Compound  Symmetry  Case  measured  Theory  Remark  Result
CSe₂ (carbon diselenide)  Pbcn, No. 60  -  -  r2SCAN+rVV10  -  harmonic average of the effective mass of holes over crystal directions 0.809 m0
GaSe (gallium(II) selenide)  Fm3̄m, No. 225  -  GaSe (P63/mmc): volume = 24.24 Å³/atom (diffraction)  PBEsol  -  volume 20.0 Å^3/atom
GeNbO₄  Cmmm, No. 65  -  -  HSE06  -  calculated energy band gap 0.00 eV
Fe₂IrRhZr₄  P4/mmm, No. 123  -  -  PBEsol  -  heat of formation -0.52 eV atom⁻¹
Ba3SrFe2Se9  P3m1  -  -  LDA+U  not the ground state  net magnetization 0.00 Bohr magnetons per atom
Cu₂NiSn  P4/mmm, No. 123  uniaxially strained by -4.5% along [110]  -  PBEsol  without LO-TO splitting  highest-frequency Γ mode without LO–TO splitting 273 cm^-1
F₆GeLiRb  P312, No. 149  -  -  PBEsol  -  heat of formation -2.78 eV atom⁻¹
Hf₄InPt₄Sb₂Tl  I4̄, No. 82  -  -  PBEsol  doubtful  effective mass of electrons 0.73 m0